First-principles data

Formula & Space group & System & experiment & Functional & Remark & Result \\
\hline
Cl$_{6}$Cs$_{2}$Pu & No. 164 & substitutional selenium impurity at the chlorine site (Se$_{\mathrm{Cl}}$), on 1 of 18 sublattice sites & - & MS1 & - & M$_{tot}$ per cell 11 μ_B \\
MoSi$_{8}$TaW$_{2}$ & No. 12 & neutral carbon at an interstitial site (C$_{\mathrm{i}}$), simulation box of 36 atoms & - & DFT (r2SCAN) & - & largest displacement magnitude among host-lattice atoms 0.243 Å \\
zircon O$_{4}$ScV & - & - & optical gap 3.49 eV (77 K, lowest band of the luminescence excitation spectrum) & DFT-LDA & - & calculated widest band gap in the vicinity of the Fermi level 2.622 eV; calculated energy of the lowest unoccupied state relative to the highest occupied state 2.622 eV \\
NbMo5 & C2/m & (010) surface, 8.9 Å film & - & HSE03 & - & work function Φ 4.6 eV \\
Li2CdSiS4 & I-4 & (100) surface, 8.4 Å film & bulk Li2CdSiS4 (Pmn21): band gap 3.76 eV & hybrid DFT (HSE06) & - & calculated band gap E$_{g}$ 3.6 eV \\
AlBa$_{2}$O$_{6}$Ta & No. 225 & substitutional tungsten impurity at the tantalum site (W$_{\mathrm{Ta}}$), on 1 of 4 sublattice sites & - & DFT (r2SCAN) & - & M$_{tot}$ per cell 1 μ_B \\
AgBaMg(100) slab & No. 139 & 9.4-Å-thick slab & - & DFT (PBEsol) & doubtful & D(E) averaged from about 0.2 eV below to about 0.2 eV above E$_{F}$ 0.654 states/eV per atom \\
Al$_{5}$Ru & No. 140 & - & - & DFT-LDA & doubtful: it includes the strain energy of another functional's geometry & ΔH$_{f}$ -0.3 eV atom⁻¹ \\
As$_{3}$Ga$_{5}$InSb$_{3}$ & No. 8 & - & - & hybrid DFT (HSE06) & - & calculated widest band gap in the vicinity of the Fermi level 0.662 eV; calculated energy of the lowest unoccupied state relative to the highest occupied state 0.662 eV \\
BBaNaO$_{3}$ & No. 12 & substitutional sulfur impurity at the oxygen site (S$_{\mathrm{O}}$) (site 1 of 2), on 1 of 24 sublattice sites & - & hybrid DFT (HSE06) & - & cell parameter a 9.681 Å; length of lattice vector b 5.603 Å; lattice constant c 6.316 Å; mean dopant–nearest-neighbour distance 1.861 Å; atomic volume change ΔΩ/Ω$_{0}$ 3.854 % \\
B4PAsSb2 & I-42m & neutral Sb vacancy, 32-atom cell, from the pure elements & - & MACE-MPA-0 (machine-learned potential) & - & E$_{form}$ 2.5 eV \\
Hf$_{2}$Se$_{4}$Te$_{2}$Ti & No. 12 & substitutional yttrium impurity at the hafnium site (Y$_{\mathrm{Hf}}$), on 1 of 6 sublattice sites & - & BEEF-vdW & doubtful: it includes the strain energy of another functional's geometry & energy of substitution -0.5 eV \\
C$_{3}$Ge$_{7}$Si$_{2}$ & No. 8 & neutral silicon-on-germanium antisite (Si$_{\mathrm{Ge}}$) (site 4 of 7), 36-atom cell, chemical potentials of the pure elements & - & r²SCAN+SOC & doubtful: it includes the strain energy of another functional's geometry & E$_{form}$ -0.6 eV \\
AlGa$_{2}$LaMg & No. 119 & - & - & DFT (PBEsol) & without LO-TO splitting & maximum zone-center phonon frequency (no LO-TO splitting) 283 cm⁻¹ \\
TiTa5Al2C4 & P-3m1 & neutral Ta-on-Al antisite, 48-atom cell & - & r²SCAN+SOC & - & D(E) averaged from about 0.4 eV below to about 0.4 eV above E$_{F}$ 0.271 states/eV per atom \\
N$_{2}$PW$_{3}$ & No. 190 & - & - & DFT (PBEsol) & doubtful: the cell and its end members may not have kept one structure & enthalpy of mixing ΔH$_{mix}$ from the P$\bar{6}$m2 end members WN and WP 270.1 meV atom⁻¹ \\
Pb$_{5}$Se$_{7}$Sn$_{2}$ & No. 12 & substitutional nitrogen impurity at the selenium site (N$_{\mathrm{Se}}$) (site 4 of 4), on 1 of 14 sublattice sites & - & DFT (r2SCAN) & - & energy of substitution 3.5 eV \\
At$_{2}$Cl$_{2}$Cs$_{2}$Pb & No. 139 & neutral vacancy on the lead sublattice (V$_{\mathrm{Pb}}$), 35-atom cell, chemical potentials of the pure elements & - & r²SCAN+rVV10 & doubtful: it includes the strain energy of another functional's geometry & E$_{form}$ 3.7 eV \\
La$_{2}$PPt$_{2}$Sb & No. 156 & - & - & r²SCAN+SOC & doubtful: it includes the strain energy of another functional's geometry & ΔH$_{f}$ -1.4 eV atom⁻¹ \\
TaNb2Mo3 & Amm2 & (010) surface, 8.0 Å film & - & DFT (r2SCAN) & - & specific surface energy 3.2 J/m2 \\
MgOY$_{3}$ & No. 12 & substitutional carbon impurity at the oxygen site (C$_{\mathrm{O}}$), on 1 of 7 sublattice sites & - & DFT (r2SCAN) & - & D(E) averaged from about 0.4 eV below to about 0.4 eV above E$_{F}$ 0.639 states/eV per atom \\
BrRhTe & No. 156 & 2D sheet, 3 layers thick & - & HISS & - & calculated smallest valence-to-conduction band gap at the same k-point 1.844 eV \\
CNTa$_{2}$ & No. 187 & neutral carbon-on-nitrogen antisite (C$_{\mathrm{N}}$), 32-atom cell, chemical potentials of the pure elements & - & PET-MAD-S 1.6 (machine-learned potential) & - & E$_{form}$ 2.2 eV \\
AlBInP$_{3}$(11$\bar{2}$0) slab & No. 156 & 7.4-Å-thick slab & - & DFT (PBEsol) & - & specific surface energy 0.5 J/m2 \\